First-principles data

In the lab, TiNiSi (Pnma) shows a volume of 13.19 Å³/atom (diffraction). DFT (r2SCAN) gives orthorhombic TiNiSi (Pnma) a V/N of 12.9 Å^3/atom.
PBEsol with the coupling to phonons predicts that aluminium diboride (#191) has a Sommerfeld coefficient of 1.26 mJ/(mol K²).